Simulation summary

According to r2SCAN, trigonal NbScYN3 (P3m1, trigonal) has a formation energy of -1.76 eV atom⁻¹.

At the r2SCAN level, monoclinic Ta2Al2BeO9 (Cc, monoclinic) shows a formation energy of -3.09 eV atom⁻¹.

According to r2SCAN+rVV10, orthorhombic RhLa2CN2 (Immm, orthorhombic) has a formation energy of -0.83 eV atom⁻¹.

At the r2SCAN+rVV10 level, tetragonal Ag2Ba3Si2Te8 (I-42d, tetragonal) shows a formation energy of -0.92 eV atom⁻¹.

According to r2SCAN, Ta2Zn3Al14Ge (R-3m) has a formation energy of -0.01 eV atom⁻¹.

At the r2SCAN level, rhombohedral Ir3Si2 (R-3c, rhombohedral) shows a formation energy of -0.45 eV atom⁻¹.

At the r2SCAN level, cubic TcW2Ti (F-43m, cubic) shows a formation energy of -0.23 eV atom⁻¹.

At the r2SCAN+U level, La2Co2O5 (Pnma) shows a formation energy of -2.62 eV atom⁻¹.

According to r2SCAN, triclinic LiNa2P7 (P-1, triclinic) has a formation energy of -0.39 eV atom⁻¹.

At the r2SCAN+rVV10 level, monoclinic BaSbAs (Pm, monoclinic) shows a formation energy of -0.91 eV atom⁻¹.

At the PBEsol level, AlO(OH) (R3m) shows a formation energy of -2.38 eV atom⁻¹. Experiment gives Al2O3(H2O) (phase not stated) a formation enthalpy of -471 kcal/mol, or -2.55 eV/atom (298 K).

According to r2SCAN, rhombohedral Ga7Rh4Cr2 (R-3m, rhombohedral) has a formation energy of -0.51 eV atom⁻¹.

According to r2SCAN+rVV10, (PH4)Cl·3HF (P1) has a formation energy of -0.97 eV atom⁻¹.

According to r2SCAN, tetragonal Al4Cu (P4/nmm, tetragonal) has a formation energy of -0.09 eV atom⁻¹.

At the r2SCAN level, monoclinic InBiSrBaO6 (P2_1, monoclinic) shows a formation energy of -2.14 eV atom⁻¹.

According to r2SCAN, hexagonal IrGe (P6_3/mmc, hexagonal) has a formation energy of -0.28 eV atom⁻¹. Experiment gives IrGe (Pnma) a formation enthalpy of -66.2 kJ/mol (by direct synthesis calorimetry).